PET-OMat-S (machine-learned potential) run on TaWS4 (space group P-6m2), Sb substituting for W, 1 in 4 (remark: doubtful: it includes the strain energy of another functional's geometry) finished: substitutional energy = 4.62 eV
TPSS run on CaMgO2 (calcium magnesium dioxide) (space group P4/mmm, #123) (remark: doubtful: it includes the strain energy of another functional's geometry) finished: enthalpy of mixing ΔH_mix from the Fm-3m end members CaO and MgO = 165.1 meV/atom
PBE+D3(BJ) run on BiSb3Se3Te3 (space group Pm) finished: unit cell dimension a = 7.226 angstrom, lattice parameter b = 4.177 angstrom, lattice parameter c = 9.994 angstrom, D_calc = 6.768 g/cc, nearest-neighbor distance averaged over all atoms = 2.930 angstrom, lattice angle β of the conventional cell = 103.8 °
DFT (PBEsol) run on tantalum niobium carbide (Ta4NbC5) (space group R-3m, #166), B at the C position (site 2 of 3), 6.67% B doping finished: average DOS within approximately ±0.4 eV of the Fermi level = 0.332 states/eV per atom
DFT (PBE) run on Si5C (space group I-4m2), (100) surface, 5.4 Å film, hydrogen-capped finished: VBM depth below vacuum = 4.15 eV
PBE0@PBE run on (11-20)-oriented 2H-aluminum monophosphide surface, 9.7 Å slab finished: VBM depth below vacuum = 6.62 eV
DFT (r2SCAN) run on CdHgZnS3 (space group P3m1), In substituting for Zn, under +2% of biaxial strain in the (0001) plane (on the ordered crystal's own axes), 1 in 4 (remark: doubtful: it includes the strain energy of another functional's geometry) finished: substitutional energy = 0.73 eV
PBE+D3(BJ) run on TiZrNTe2 (space group R3m), sheet, 2 layers finished: nearest-neighbor distance averaged over all atoms = 2.476 angstrom, z_max − z_min of the atomic positions = 16.24 angstrom, mean interlayer d-spacing = 9.847 angstrom
DFT (LDA) run on diamond-cubic Ge (space group Fd-3m) finished: average DOS within approximately ±0.4 eV of the Fermi level = 0.039 states/eV per atom, Voigt–Reuss–Hill shear modulus = 49.81 GPa, Hill-averaged Young's modulus = 121.7 GPa, elastic tensor component C11 = 121.8 GPa, elastic tensor component C12 = 48.29 GPa, elastic tensor component C44 = 61.09 GPa [experiment: shear modulus 55.7 GPa (isotropic average), Young's modulus 133 GPa (single crystal, 298 K, whisker, along its axis), C11 131.5 GPa (298 K), C12 48.3 GPa (single crystal, 298 K, adiabatic), C44 67.1 GPa (at room temperature, by ultrasonic waves, on a single crystal)]
DFT (LDA) run on (110)-oriented CaF2-type nickel disilicide surface, 3.8 Å slab finished: workfunction = 4.59 eV [experiment: NiSi2 (Fm-3m): work function 5.03 eV]
DFT (r2SCAN) run on ZrNb3C2N2 (space group P3m1, #156), neutral N monovacancy (next to 6 Nb), supercell of 32 atoms finished: mean outward NN displacement Δr around the defect = 0.008 angstrom, largest displacement of a host atom = 0.109 angstrom
DFT (r2SCAN) run on rubidium oxide (RbO) (space group Immm, #71), (100) facet, 6.2 Å slab finished: calculated lowest direct band-gap energy E_dir = 1.279 eV
PBE+D3(BJ) run on SnGe2S3Se3 (space group P31m, #157), 2D sheet, 1L finished: cleavage energy Ecl = 0.35 J m-2
DFT (PBE) run on SnGeO4 (space group I41md), (110) surface, 9.2 Å film finished: calculated lowest direct band-gap energy E_dir = 1.622 eV
TPSS run on hafnium zirconium oxide (HfZr3O8) (space group Immm, #71), neutral O monovacancy (site 1 of 3), 24-atom host supercell, chemical potentials taken from the elemental phases (remark: doubtful: it includes the strain energy of another functional's geometry) finished: ΔEf = 6.89 eV
DFT (r2SCAN) run on SnGeSSe (space group Pm, #6), neutral S-on-Se antisite defect (next to 2 Ge and 1 Sn), 32-atom host supercell, chemical potentials taken from the elemental phases (remark: doubtful: it includes the strain energy of another functional's geometry) finished: ΔEf = -0.12 eV
DFT (r2SCAN) run on (11-20)-oriented In2Al3P4As surface (space group R3m, #160), 4.0 Å slab finished: VBM depth below vacuum = 5.95 eV
optB86b-vdW run on (11-20)-oriented SnGeSi surface (space group P3m1, #156), 8.3 Å film with H-terminated surfaces (remark: doubtful: it includes the strain energy of another functional's geometry) finished: E_surf with the bulk solid and H2 molecules as reference states = 0.415 J m-2
DFT (PBEsol) run on CuPt-ordered InAlP2 (space group R3m), Si substituting for Al, 1 in 7 finished: calculated largest energy gap near the Fermi level = 1.106 eV, calculated energy gap between occupied and unoccupied states = 0.000 eV [experiment: Al0.5In0.5P (alloy, F-43m): smallest direct gap 2.61 eV (film, 6e+17 carriers per cm³, p-type cladding layer in laser structure, photoreflectance)]
DFT (r2SCAN) run on demicheleite-(I) (bismuth thioiodide) (space group Pnma, #62), (010) facet, 8.4 Å slab finished: VBM depth below vacuum = 6.30 eV [experiment: BiSI (Pnma): ionisation energy 6.1 eV (approximate; BiOI contamination observed on sample surface)]
DFT (PBEsol) run on Ga2PAs (space group Pmn2_1, #31) finished: mean atomic volume = 21.3 A^3/atom
DFT (PBEsol) run on titanium iridium silicide (TiIrSi2) (space group P2_1/m, #11), (001) facet, 12.0 Å slab finished: average DOS within approximately ±0.2 eV of the Fermi level = 0.572 states/eV per atom
r²SCAN+D3(BJ) run on zirconium tin sulfide (ZrSn3S8) (space group C2/m, #12), 2D sheet, N = 2 layers finished: conduction band minimum below the vacuum level = 5.81 eV
DFT (PBE) run on cubic diamond (carbon), neutral single vacancy, supercell of 54 atoms finished: mean outward NN displacement Δr around the defect = 0.125 angstrom, largest displacement of a host atom = 0.125 angstrom